Calculated properties

Na3NiO2 (space group P42/mnm) (FM) was studied in DFT (PBEsol), where its magnetic moment equals 0.17 μB per atom.
Within DFT (r2SCAN), HfRu3C (space group Pm-3m) (+1.6% biaxial strain in the (110) plane) is found to have a density of 12.00 g/cm³, a mean distance to the nearest neighbour of 2.202 Å, a shortest distance from Hf to its first shell of neighbours of 2.841 Å, a longest distance from Hf to its first shell of neighbours of 2.916 Å and a strain normal to the (110) plane of -1.022 %.
BiBrClO4SbSr2 (space group Pm) (at 4 GPa) was studied in TPSS, where its volume equals 20.6 Å³ per atom.
In experiments on BiFeO3 (perovskite), the saturation moment per atom is 0.01 μB (in a saturating field, 5 K, weak ferromagnetism of canted antiferromagnet, epitaxial film, SQUID magnetometry). rhombohedral BFO (space group R3c) ([0001], [11-20] shear strain component = +1.8%) was studied in DFT (PBEsol), where its magnetic moment equals 0.00 μB per atom.
Within vdW-DF-cx, NbS2Se2Sn (space group P-3m1) is found to have a density of states within about 0.2 eV of the Fermi level of 0.380 states/eV per atom.
Cr5Al2CN2 (space group R-3m) (spins alternating (11-20) planes) was studied in hybrid DFT (HSE06), where its computed band gap equals 0.00 eV.
As2Ba2Mg2O (space group I4/mmm) was studied in DFT (r2SCAN), where its formation energy equals -1.64 eV per atom.
Zr2Ge (space group P4/nmm) was studied in hybrid DFT (HSE06), where its density of states within about 0.2 eV of the Fermi level equals 0.510 states/eV per atom.
Within WC, NiPt2Si3Ti3 (space group P3m1) is found to have a hole mass (harmonic mean over directions) of 1.840 m_e.
In experiments on PbSe (Fm-3m), the volume is 28.45 Å³/atom (120 K, diffraction). lead(II) selenide (space group I4/mmm) was studied in r2SCAN+rVV10, where its volume equals 31.0 Å³ per atom.
Within RPA@r2SCAN, Nb2MoNi (space group Fm-3m) (remark: doubtful: it includes the strain energy of another functional's geometry) is found to have a formation energy of -0.03 eV per atom.
BaCa2OP2Sr (space group I4mm) was studied in TASK, where its electron effective mass equals 0.32 electron masses.
Within OFR2, Au9Cu2Mn (space group P4/mmm) is found to have a magnetic moment of 0.37 μB per atom.
Within MACE-MPA-0 (machine-learned potential), BNi4Si (space group P4/mmm) is found to have a formation energy of -0.29 eV per atom.
Within DFT (PBEsol), HfIr2Sc (space group P42/mmc) is found to have a computed band gap of 0.00 eV.
Measurements on Lu2Si2O7 (C2/m) find a Young's modulus of 198 GPa (beta (type C), ceramic, 300 K, nanoindentation). Lu2Si2O7 (space group C2/m) was studied in DFT (PBEsol), where its shear modulus (Hill average) equals 65.49 GPa, its Young's modulus (Hill average) equals 172.1 GPa, its Poisson's ratio (Hill average) equals 0.314, its longitudinal speed of sound in a polycrystal equals 6.223 km/s and its transverse speed of sound in a polycrystal equals 3.243 km/s.
Within HSE06+D3, Ga3In5SSe7 (space group P3m1) (at 1 GPa) is found to have a volume of 26.7 Å³ per atom.
H2La2STe (space group P-3m1) was studied in DFT-LDA, where its computed band gap equals 1.57 eV.
Within hybrid DFT (HSE06), Ca2SnGeO6 (space group I4/m) (on the lattice of Ca2TiGeO6) is found to have a computed smallest direct gap of 4.736 eV and a median energy of the optical transitions of 12.15 eV.
Within DFT (r2SCAN), CuNi2Se4 (space group C2/m) is found to have a formation energy of -0.26 eV per atom.
C10H12N2O8S2 (space group P-1) (-2% equibiaxial strain in (001)) was studied in r2SCAN+D3(BJ) (remark: doubtful), where its electron effective mass equals 3.94 electron masses.
Cr2NbO8V (space group Pmmm) was studied in PET-OMat-S (machine-learned potential), where its shear modulus (Hill average) equals 80.92 GPa, its Young's modulus (Hill average) equals 213.6 GPa, its Poisson's ratio (Hill average) equals 0.320, its longitudinal speed of sound in a polycrystal equals 7.989 km/s, its transverse speed of sound in a polycrystal equals 4.112 km/s and its elastic Debye temperature equals 618.9 K.
Within hybrid DFT (HSE06), AlNb4Mo5 (space group P4/mmm) is found to have a density of states within about 0.2 eV of the Fermi level of 0.468 states/eV per atom.
AgCuPd4Sn2 (space group P4/nmm) was studied in DFT (PBEsol), where its refractive index at 193 nm equals 1.797 and its extinction coefficient at 193 nm equals 1.866.